Q: What does r²SCAN give for the (1 0 0) Hf2Zr3C5 surface [C2/m] (14.2 Å film)?
A: The workfunction is 3.6 eV.

Q: What does HSE give for Ge substituting for Sn in AgGaSn2 [P4/mmm] (5% Ge) (remark: doubtful)?
A: The density of states N(E) averaged over approximately EF ± 0.4 eV is 0.317 states/eV per atom.

Q: What does r2SCAN+D3(BJ) give for Nb substituting for Zr in Zr2Ag3 [I4/mmm] (1 in 10)?
A: The ΔE_sub is 0.8 eV.

Task: estimate the MS0 result for BaMg2AgZn [I4mm].
Answer: density of states N(E) averaged over approximately EF ± 0.2 eV 0.681 states/eV per atom

Task: estimate the HISS result for the (1 1 0) wolframite-type MgMoO4 surface (7.2 Å film).
Answer: calculated min. direct gap 5.233 eV
In experiments on bulk MgMoO4 (C2/m), the band gap is 4.97 eV (single crystal, optical absorption edge).

Q: What does r²SCAN give for the (100) surface of In4SbTe3 [I4/mmm] (12.3 Å film)?
A: The workfunction is 4.5 eV.

Task: estimate the DFT-LDA result for Sb substituting for Ge (site 1 of 5) in Ge5Si7 [Pm] (1 in 10).
Answer: ΔE_sub 1.0 eV

Q: What does HSE give for Al substituting for Pb in Sc3BPb [R-3m] (1 in 7)?
A: The calculated energy of the lowest unoccupied state relative to the highest occupied state is 0.000 eV.

Q: What does HSE give for the (11-20) HgZnO2 surface [R-3m] (9.6 Å film)?
A: The calculated min. direct gap is 2.758 eV.

Q: What does HSE give for CoPt2Rh12 [I4/m]?
A: The formation energy per atom is -0.1 eV atom⁻¹.

Task: estimate the r²SCAN result for ZrRuAu2 [P4/mmm].
Answer: lattice parameter a 3.925 angstrom and c-axis length 4.391 angstrom

Q: What does OFR2 give for Cd5Hg2S6Se [Imm2]?
A: The calculated maximum gap around the Fermi energy is 0.377 eV and the calculated energy of the lowest unoccupied state relative to the highest occupied state is 0.377 eV.

Q: What does GGA-PBEsol give for the (11-20) BaCa2Zn2Ga2 surface [R-3m] (9.1 Å film)?
A: The calculated electronic band gap is 0.0 eV.

Task: estimate the HSE result for the (0 1 0) HgZn3Te4 surface [Cm] (4.4 Å film).
Answer: ionization energy 5.8 eV

Q: What does HSE give for a neutral Ir vacancy defect (site 2 of 3) in Ta3Ir5 [Cmmm] (32-atom cell)?
A: The density of states N(E) averaged over approximately EF ± 0.4 eV is 0.463 states/eV per atom.

Q: What does r2SCAN+rVV10 give for Nb6FeSn [Pm-3]?
A: The density of states N(E) averaged over approximately EF ± 0.4 eV is 0.975 states/eV per atom.